First-principles data

We ran GGA-PBEsol on Pb₆S₂Se₃Te (space group C2/m, No. 12) (remark: without LO-TO splitting) and found that its ω_max(Γ) is 178 cm-1.
We ran PET-OMat-S (machine-learned potential) on wurtzite InSb (ε_[0001] = +0.75%, uniaxial) (remark: without LO-TO splitting) and found that its ω_max(Γ) is 162 cm-1. Experimentally, unstrained InSb (zinc blende, F-43m) has a highest zone-centre phonon of 180 cm⁻¹ (Raman spectroscopy).
When BeSe (space group P4₂/mnm, No. 136) is calculated with GFN1-xTB (tight binding) (remark: without LO-TO splitting), the ω_max(Γ) is 611 cm-1. Experimentally, BeSe (F-43m) has a highest zone-centre phonon of 501 cm⁻¹ (film, Raman scattering).
We ran GFN1-xTB (tight binding) on Ga₄AlBP₆ (space group P3m1, No. 156) (remark: without LO-TO splitting) and found that its ω_max(Γ) is 644 cm-1.
When Mg₂AuN (space group R3m, No. 160) is calculated with GGA-PBEsol (remark: without LO-TO splitting), the ω_max(Γ) is 515 cm-1.
We ran GGA-PBEsol on Mo₂Co₃Pt (space group P-6m2, No. 187) (remark: without LO-TO splitting) and found that its ω_max(Γ) is 264 cm-1.
We ran MACE-MPA-0 (machine-learned potential) on BeZn₄SSe₄ (space group R3m, No. 160) (remark: without LO-TO splitting) and found that its ω_max(Γ) is 519 cm-1.
When TiSe2 (space group Pbcn) (-1.6% biaxial strain in the (001) plane) is calculated with GGA-PBEsol (remark: without LO-TO splitting), the ω_max(Γ) is 325 cm-1.